Calculated properties

GGA-PBE run on Au (I4/mmm, tetragonal) finished: V/N = 17.9 Å³/atom; vs observed: Au (Fm-3m): volume 16.88 Å³/atom (293 K, diffraction)